Simulation summary

DFT-r2SCAN run on aluminium oxide [Cmc21] finished: mean atomic volume = 13.1 Å3/atom; vs measured: Al2O3 (R-3c): volume = 8.48 Å³/atom (diffraction)